Simulation summary

With MACE-MPA-0 (machine-learned potential), we obtain for Mg2SnSiO6 in R3 a modulus of rigidity (Hill average) of 84.70 GPa, an aggregate Young's modulus Y (VRH) of 214.9 GPa, a frequency of the highest optical mode at Γ in the computed cell of 679.4 cm^-1, an energy relative to the composition-weighted average of MgSiO₃ and MgSnO₃ in their R3̄ forms of 44.34 meV atom⁻¹, a Poisson's ratio (Voigt–Reuss–Hill average) of 0.269 and a longitudinal wave speed cL in a polycrystal of 7.567 km/s.
With PET-OMAD-S (machine-learned potential), we obtain for ZnHg₄Se₅ in R3m a modulus of rigidity (Hill average) of 15.22 GPa, an aggregate Young's modulus Y (VRH) of 41.58 GPa, an elastic tensor component C11 of 75.03 GPa, an elastic tensor component C12 of 39.37 GPa, an elastic tensor component C13 of 37.75 GPa and an elastic tensor component C33 of 87.38 GPa.
Calculations on TaP4 in C2/c with MACE-MPA-0 (machine-learned potential) yield a modulus of rigidity (Hill average) of 52.02 GPa and an aggregate Young's modulus Y (VRH) of 136.1 GPa.
Calculations on HgZnK₈P₂As₂ in Pm with PET-OMat-S (machine-learned potential) yield a modulus of rigidity (Hill average) of 7.29 GPa, an aggregate Young's modulus Y (VRH) of 18.90 GPa, a frequency of the highest optical mode at Γ in the computed cell of 371.8 cm^-1 and an energy relative to the composition-weighted average of K₄HgPAs and K₄ZnPAs in their R3m forms of 1.353 meV atom⁻¹.
Calculations on Ge3Si7 in Imm2 with PBE yield a modulus of rigidity (Hill average) of 58.09 GPa and an aggregate Young's modulus Y (VRH) of 140.4 GPa.
Calculations on rock salt lithium bromide with PET-MAD-S 1.6 (machine-learned potential) yield a modulus of rigidity (Hill average) of 18.67 GPa, an aggregate Young's modulus Y (VRH) of 45.73 GPa, an elastic tensor component C11 of 49.34 GPa, an elastic tensor component C12 of 16.82 GPa, an elastic tensor component C44 of 20.48 GPa and a Poisson's ratio (Voigt–Reuss–Hill average) of 0.225. Experimentally, it has a shear modulus of 15.02 GPa (NaCl structure, polycrystal, 298 K, Voigt-Reuss-Hill average of single-crystal constants, from single-crystal elastic constants), a Young's modulus of 37.67 GPa (NaCl structure, polycrystal, 298 K, Voigt-Reuss-Hill average of single-crystal constants, from single-crystal elastic constants), a C11 of 39.2 GPa (300 K), a C12 of 18.7 GPa (300 K), a C44 of 19.1 GPa (rock salt, single crystal) and a Poisson's ratio of 0.256 (298 K, isotropic value quoted from compiled elastic data).
With GFN1-xTB (tight binding), we obtain for Ga₃InSbP₃ in R3m a modulus of rigidity (Hill average) of 28.48 GPa, an aggregate Young's modulus Y (VRH) of 75.15 GPa, a frequency of the highest optical mode at Γ in the computed cell of 326.6 cm^-1, an energy relative to the composition-weighted average of In₄SbP₃ and Ga₄SbP₃ in their P4̄3m forms of -117.9 meV atom⁻¹, a Poisson's ratio (Voigt–Reuss–Hill average) of 0.319 and an empirical Vickers hardness estimate of 4.301 GPa.
With RPBE, we obtain for Ge₄Te₃S in Pm3̄m a modulus of rigidity (Hill average) of 39.59 GPa, an aggregate Young's modulus Y (VRH) of 92.64 GPa, a Poisson's ratio (Voigt–Reuss–Hill average) of 0.170, a longitudinal wave speed cL in a polycrystal of 4.223 km/s, a vt (polycrystal) of 2.663 km/s and a Debye temperature (elastic) of 293.7 K.
Calculations on Cu₅Mn in P2/m with SevenNet-0 (machine-learned potential) yield a modulus of rigidity (Hill average) of 35.51 GPa and an aggregate Young's modulus Y (VRH) of 96.03 GPa.
Calculations on Pb₄Te₃S in Pm3̄m with PET-OMat-S (machine-learned potential) yield a modulus of rigidity (Hill average) of 20.51 GPa, an aggregate Young's modulus Y (VRH) of 53.06 GPa, a Poisson's ratio (Voigt–Reuss–Hill average) of 0.294, a longitudinal wave speed cL in a polycrystal of 3.021 km/s, a vt (polycrystal) of 1.633 km/s and a Debye temperature (elastic) of 168.2 K.
With PBE, we obtain for Hf₂MgO₅ in Cmcm a modulus of rigidity (Hill average) of 65.44 GPa, an aggregate Young's modulus Y (VRH) of 171.6 GPa, a Poisson's ratio (Voigt–Reuss–Hill average) of 0.311, a longitudinal wave speed cL in a polycrystal of 5.788 km/s and a vt (polycrystal) of 3.030 km/s.
With PET-OMat-S (machine-learned potential), we obtain for VWN2 in Imm2 a modulus of rigidity (Hill average) of 210.3 GPa and an aggregate Young's modulus Y (VRH) of 529.0 GPa.
Calculations on Cd₅ZnMg₂O₈ in Pm with MACE-MPA-0+D3(BJ) (machine-learned potential) yield a modulus of rigidity (Hill average) of 23.10 GPa, an aggregate Young's modulus Y (VRH) of 64.54 GPa, a frequency of the highest optical mode at Γ in the computed cell of 533.3 cm^-1, an energy relative to the composition-weighted average of MgZn₃O₄ and MgCd₃O₄ in their Pm forms of 5.364 meV atom⁻¹, a Poisson's ratio (Voigt–Reuss–Hill average) of 0.397 and a longitudinal wave speed cL in a polycrystal of 4.882 km/s.
Calculations on Te₇Se₅ in P1 with PET-OMat-S+D3(BJ) (machine-learned potential) yield a modulus of rigidity (Hill average) of 13.93 GPa, an aggregate Young's modulus Y (VRH) of 36.33 GPa, a frequency of the highest optical mode at Γ in the computed cell of 181.9 cm^-1, a mixing enthalpy (reference states: Te and Se, both in space group P3121) of -3.360 meV atom⁻¹, a Poisson's ratio (Voigt–Reuss–Hill average) of 0.304 and a longitudinal wave speed cL in a polycrystal of 2.843 km/s.
With EAM (force field), we obtain for Ni₂Pd in P3̄m1 a modulus of rigidity (Hill average) of 53.41 GPa, an aggregate Young's modulus Y (VRH) of 142.7 GPa, an elastic tensor component C11 of 233.5 GPa, an elastic tensor component C12 of 108.5 GPa, an elastic tensor component C13 of 92.08 GPa and an elastic tensor component C33 of 248.4 GPa.
Calculations on Ba2Ca5 in C2/m with PET-OMat-S (machine-learned potential) yield a modulus of rigidity (Hill average) of 5.69 GPa and an aggregate Young's modulus Y (VRH) of 14.90 GPa.
With PBEsol, we obtain for In₅As₄Sb in I4̄m2 a modulus of rigidity (Hill average) of 24.47 GPa, an aggregate Young's modulus Y (VRH) of 63.54 GPa, an elastic tensor component C11 of 90.64 GPa, an elastic tensor component C12 of 25.71 GPa, an elastic tensor component C13 of 41.65 GPa and an elastic tensor component C33 of 73.14 GPa.
With PET-MAD-S 1.6 (machine-learned potential), we obtain for Bi₃SbSe₂Te₄ in Cm a modulus of rigidity (Hill average) of 12.22 GPa and an aggregate Young's modulus Y (VRH) of 30.66 GPa.
With SevenNet-l3i5 (machine-learned potential), we obtain for Zn₂Cd₂SeTe₃ in R3m a modulus of rigidity (Hill average) of 15.43 GPa, an aggregate Young's modulus Y (VRH) of 41.10 GPa, an elastic tensor component C11 of 65.66 GPa, an elastic tensor component C12 of 29.91 GPa, an elastic tensor component C13 of 25.64 GPa and an elastic tensor component C33 of 72.48 GPa.
With MACE-MPA-0 (machine-learned potential), we obtain for NiCoFe₂ in P4/mmm a modulus of rigidity (Hill average) of 57.32 GPa, an aggregate Young's modulus Y (VRH) of 153.2 GPa, an elastic tensor component C11 of 190.4 GPa, an elastic tensor component C12 of 116.5 GPa, an elastic tensor component C13 of 153.2 GPa and an elastic tensor component C33 of 199.5 GPa.
Calculations on HfGe₅N₄O₆ in Cm with MACE-MPA-0+D3(BJ) (machine-learned potential) yield a modulus of rigidity (Hill average) of 69.11 GPa, an aggregate Young's modulus Y (VRH) of 180.3 GPa, a frequency of the highest optical mode at Γ in the computed cell of 805.7 cm^-1, a Poisson's ratio (Voigt–Reuss–Hill average) of 0.305, a longitudinal wave speed cL in a polycrystal of 6.257 km/s and a vt (polycrystal) of 3.317 km/s.
Calculations on Hf₅N₅S₂ in C2/m with SevenNet-l3i5 (machine-learned potential) yield a modulus of rigidity (Hill average) of 70.32 GPa, an aggregate Young's modulus Y (VRH) of 183.4 GPa, a frequency of the highest optical mode at Γ in the computed cell of 693.6 cm^-1, a Poisson's ratio (Voigt–Reuss–Hill average) of 0.304, a longitudinal wave speed cL in a polycrystal of 5.049 km/s and a vt (polycrystal) of 2.679 km/s.
With Stillinger-Weber (force field), we obtain for Cd2HgZn2Se3S2 in Cm a modulus of rigidity (Hill average) of 31.56 GPa, an aggregate Young's modulus Y (VRH) of 81.58 GPa, a frequency of the highest optical mode at Γ in the computed cell of 433.6 cm^-1 and an energy relative to the composition-weighted average of Cd₂HgZn₂S₅ and Cd₂HgZn₂Se₅ in their Cm forms of 3.821 meV atom⁻¹.
With PET-OMAD-S (machine-learned potential), we obtain for AgCuIn4 in I422 a modulus of rigidity (Hill average) of 16.68 GPa, an aggregate Young's modulus Y (VRH) of 46.14 GPa, an elastic tensor component C11 of 92.00 GPa, an elastic tensor component C12 of 49.95 GPa, an elastic tensor component C13 of 53.86 GPa and an elastic tensor component C33 of 92.05 GPa.